Calculated properties

compound & symmetry & case & measured & theory & remark & result \\
\hline
Ga5Al3P8 & Amm2 & - & - & HSE06 & - & a 3.865 Å; cell length b 15.46 Å; cell length c 10.93 Å; mass density 3.445 g/cm3; average nearest-neighbor distance 2.365 Å; shortest center-to-vertex distance in the Ga coordination polyhedron 2.365 Å \\
Ni$_7$Mo$_6$ & #166 & +3% uniaxial strain along [1-100] & - & r²SCAN & - & a 4.810 Å; cell length c 25.42 Å; mass density 9.865 g/cm3; average nearest-neighbor distance 2.449 Å; shortest center-to-vertex distance in the Mo coordination polyhedron 2.405 Å; d$_{max}$ from Mo to its first coordination shell 3.056 Å \\
CoNi3Si4 & Pmc21 & - & - & r²SCAN & doubtful: two programs disagree under PBEsol & a 6.492 Å; cell length c 5.136 Å \\
Sn$_6$Fe$_3$La & #59 & - & - & PBE & - & a 4.394 Å; cell length b 7.563 Å; cell length c 12.62 Å \\
TaMo2W3Al2 & C2 & -1.5% biaxial strain in the (001) plane & - & r²SCAN & - & a 6.951 Å; cell length b 6.952 Å; cell length c 5.058 Å; mass density 13.29 g/cm3; average nearest-neighbor distance 2.546 Å; shortest center-to-vertex distance in the Mo coordination polyhedron 2.455 Å \\
SnCu$_2$Te$_3$ & #36 & -1% biaxial strain in the (001) plane & unstrained SnCu2Te3 (tetragonal): density 6.27 g/cm³ (calculated from X-ray cell) & r²SCAN & - & a 12.81 Å; cell length b 7.381 Å; cell length c 7.186 Å; mass density 6.142 g/cm3; average nearest-neighbor distance 2.594 Å; shortest center-to-vertex distance in the Te coordination polyhedron 2.560 Å \\
Ir$_2$Au$_3$PtFe$_2$ & #47 & - & - & PBEsol & - & a 3.930 Å; cell length b 3.931 Å; cell length c 7.676 Å; mass density 17.95 g/cm3; average nearest-neighbor distance 2.727 Å; shortest center-to-vertex distance in the Au coordination polyhedron 2.732 Å \\
SnTi$_3$O$_8$ & #3 & +1.5% uniaxial strain along [100] & - & r²SCAN & - & a 4.673 Å; cell length b 5.559 Å; cell length c 4.960 Å; mass density 5.030 g/cm3; average nearest-neighbor distance 1.908 Å; shortest center-to-vertex distance in the Ti coordination polyhedron 1.864 Å \\
BaCa2Zn2CdIn & R3m & - & - & r²SCAN & - & a 4.788 Å; cell length c 31.68 Å; mass density 4.558 g/cm3; average nearest-neighbor distance 3.017 Å \\
Zn$_5$MgSe$_2$Te$_4$ & #156 & +1.2% biaxial strain in the (0001) plane & - & HSE06 & - & a 4.316 Å; cell length c 20.96 Å; mass density 5.007 g/cm3; average nearest-neighbor distance 2.594 Å; shortest center-to-vertex distance in the Se coordination polyhedron 2.474 Å; d$_{max}$ from Se to its first coordination shell 2.588 Å \\
TiNb$_8$ & #139 & - & - & r²SCAN & - & a 9.884 Å; cell length c 3.298 Å; mass density 8.156 g/cm3; average nearest-neighbor distance 2.841 Å; shortest center-to-vertex distance in the Ti coordination polyhedron 2.862 Å; d$_{max}$ from Ti to its first coordination shell 2.862 Å \\
Al$_8$GaInAs$_4$P$_6$ & #6 & -1.5% biaxial strain in the (001) plane & - & HSE06 & - & a 6.750 Å; cell length b 3.892 Å; cell length c 16.43 Å; mass density 3.442 g/cm3; average nearest-neighbor distance 2.379 Å; shortest center-to-vertex distance in the Al coordination polyhedron 2.349 Å \\
AlAu$_3$Sr$_2$Ge$_4$ & #115 & - & - & r²SCAN & - & a 4.363 Å; cell length c 11.14 Å; mass density 8.484 g/cm3; average nearest-neighbor distance 2.746 Å \\
2H-YCuO2 & P63/mmc & -4.5% biaxial strain in the (0001) plane & unstrained YCuO2 (P63/mmc): a = 3.522, c = 11.42 Å (powder) & HSE06 & - & a 3.364 Å; cell length c 11.73 Å; mass density 5.331 g/cm3; average nearest-neighbor distance 1.931 Å; shortest center-to-vertex distance in the Cu coordination polyhedron 1.831 Å; d$_{max}$ from Cu to its first coordination shell 1.831 Å \\
Ni$_3$IrTi$_4$ & #166 & -1.6% biaxial strain in the (0001) plane & - & r²SCAN & - & a 4.193 Å; cell length c 21.40 Å; mass density 8.557 g/cm3; average nearest-neighbor distance 2.534 Å; shortest center-to-vertex distance in the Ir coordination polyhedron 2.617 Å; d$_{max}$ from Ir to its first coordination shell 2.906 Å \\
Zn$_4$SiGe$_3$O$_{12}$ & #8 & +1% biaxial strain in the (010) plane & - & HSE06 & - & a 14.18 Å; cell length b 5.632 Å; cell length c 10.29 Å; mass density 4.105 g/cm3; average nearest-neighbor distance 1.752 Å; shortest center-to-vertex distance in the Zn coordination polyhedron 1.949 Å \\
CuMn$_4$V$_5$ & #123 & at 6 GPa & - & r²SCAN & - & a 2.848 Å; cell length c 14.26 Å; mass density 7.721 g/cm3; average nearest-neighbor distance 2.452 Å; shortest center-to-vertex distance in the Cu coordination polyhedron 2.526 Å; d$_{max}$ from Cu to its first coordination shell 2.876 Å \\
VTe$_2$ (vanadium ditelluride) & #187 & no spin & - & r2SCAN+rVV10 & - & a 3.580 Å; cell length c 21.28 Å; mass density 6.457 g/cm3; average nearest-neighbor distance 2.691 Å \\
ZnCdMg$_2$O$_4$ & #156 & +2.4% biaxial strain in the (0001) plane & - & r²SCAN & - & a 3.405 Å; cell length c 10.44 Å; mass density 4.601 g/cm3; average nearest-neighbor distance 1.999 Å; shortest center-to-vertex distance in the Zn coordination polyhedron 1.970 Å; d$_{max}$ from Zn to its first coordination shell 2.025 Å \\
Ta$_5$Te$_2$ & #139 & - & - & r2SCAN+D3(BJ) & - & a 3.435 Å; cell length c 24.88 Å; mass density 13.12 g/cm3; average nearest-neighbor distance 2.872 Å \\
Pt$_3$Mo & #221 & - & - & PBEsol & - & a 3.922 Å; mass density 18.74 g/cm3; average nearest-neighbor distance 2.774 Å; shortest center-to-vertex distance in the Pt coordination polyhedron 2.774 Å; d$_{max}$ from Pt to its first coordination shell 2.774 Å \\
CuInO & #67 & at 7.5 GPa & - & PBEsol & - & a 6.030 Å; cell length b 8.841 Å; cell length c 3.202 Å; mass density 7.563 g/cm3; average nearest-neighbor distance 1.985 Å; shortest center-to-vertex distance in the O coordination polyhedron 1.840 Å \\
Co$_2$W & #12 & at 3 GPa & - & r²SCAN & - & a 8.066 Å; cell length b 3.574 Å; cell length c 5.127 Å; mass density 14.20 g/cm3; average nearest-neighbor distance 2.483 Å; shortest center-to-vertex distance in the W coordination polyhedron 2.460 Å \\
TiV2NbO8 & P2/m & - & - & r²SCAN & - & a 4.625 Å; cell length b 2.971 Å; cell length c 9.256 Å; mass density 4.839 g/cm3; average nearest-neighbor distance 1.945 Å; β (conventional cell) 90.42 deg \\